Simulation summary

Crystal	Symmetry	Case	Functional	Remark	Result	measured
Ta2Nb9	C2/m	neutral Nb vacancy defect (site 3 of 5), 33-atom supercell	r²SCAN	-	density of states within about 0.4 eV of the Fermi level 1.303 states/eV per atom	-
GeS2	I-42d	Cu substituting for Ge, 1 in 10	LDA	doubtful: the moment doesn't fit the electron count, so bands are partly filled on this k-mesh	net spin moment of the cell 0.601 μB; largest spin moment on one atom 0.069 μB	-
Mg3La3PdAu2	P-62m	-	r²SCAN	-	lattice constant a 7.854 Å; lattice constant c 4.218 Å; density 7.296 g/cm³; mean distance to the nearest neighbour 2.980 Å; shortest distance between two atoms 2.777 Å	-
cubic antiperovskite Ca3GeO	Pm-3m	-	HSE12s	-	volume 21 Å³/atom	volume 21.14 Å³/atom (diffraction)
(0 1 0) AuGaTe3 surface	P-1	19.2 Å thick	r²SCAN	-	electron affinity 4.6 eV	-
α-cristobalite SiO2	P41212	(001) surface, 5.3 Å film	HSE06	-	surface energy 2.1 J/m2	SiO2 (amorphous): mean surface energy 0.259 J/m² (296 K, surface enthalpy, dried precipitated silica gel, heat of solution calorimetry)
(1 0 0) Ti2VSi2Ge surface	Cmmm	10.6 Å thick	HSE06	-	work function 4.1 eV	-
HgAl2SeTe3	P1	neutral Se-on-Te antisite defect (site 1 of 3), 35-atom supercell	HSE06	-	calculated widest gap near the Fermi level 1.915 eV; calculated gap between filled and empty levels 1.915 eV	-
MoZn6	Fm-3m	-	r²SCAN	-	density of states within about 0.4 eV of the Fermi level 0.605 states/eV per atom	-
HfZrMoSi2	Cmmm	-	r²SCAN+SOC	-	formation energy -0.8 eV/atom	-
In8N3As5	I-4m2	Sb at the As position (site 2 of 2), sublattice concentration 1/10	HSE06	-	density of states within about 0.4 eV of the Fermi level 0.154 states/eV per atom	-
YMoN3	C2/c	-	r²SCAN	-	lattice constant a 10.92 Å; lattice constant b 9.394 Å; lattice constant c 6.199 Å; density 5.065 g/cm³; mean distance to the nearest neighbour 1.913 Å; β of the conventional cell 110.7 °	-
(1 0 0) Ag3PTe4 surface	Pmn21	8.7 Å thick	HISS	-	calculated smallest direct gap 2.146 eV	-
(10-10) MgPdF6 surface	R-3	4.3 Å thick	HISS	-	ionization potential 9.9 eV	-
(0 0 1) CaCuO2 surface	Cmcm	7.7 Å thick	HSE12s	-	calculated band gap 1.1 eV	bulk CaCuO2 (P4/mmm): band gap 1.5 eV
MgYAuAg	-	film with its surfaces parallel to the (110) planes, thickness ~7 Å, In replacing the outermost Ag atoms	r²SCAN	-	density of states within about 0.2 eV of the Fermi level 0.604 states/eV per atom	-